DFT results

| Formula | Space group | Theory | Atomic volume [A^3/atom] | experiment |
|---|---|---|---|---|
| La3RhPd | P-1 | DFT (r2SCAN) | 29.0 | - |
| orthorhombic Ti3O | No. 65 | DFT (r2SCAN) | 13.3 | Ti3O (P-31c): volume = 13.72 Å³/atom (diffraction) |